Computed values

When unstrained Cs2PtCl6 (Fm-3m) is measured, the optical gap is 2.16 eV (powder). We ran DSH on vacancy-ordered double perovskite Cs2PtCl6 (space group Fm-3m) (uniaxial ε_[110] = +1.6%, ε⊥ = 0) and found that its computed bandgap is 5.2 eV. When CdMg7S6Se2 (space group P3m1) ((0001)-plane biaxial strain: +3%, cell clamped out of plane) is calculated with DFT-r2SCAN, the computed bandgap is 2.8 eV. When As2O5 (space group P6_3/mmc) is calculated with SOGGA11, the computed bandgap is 1.8 eV. When Sr2NiI (space group P2_1/m) is calculated with DFT-r2SCAN, the computed bandgap is 0.0 eV.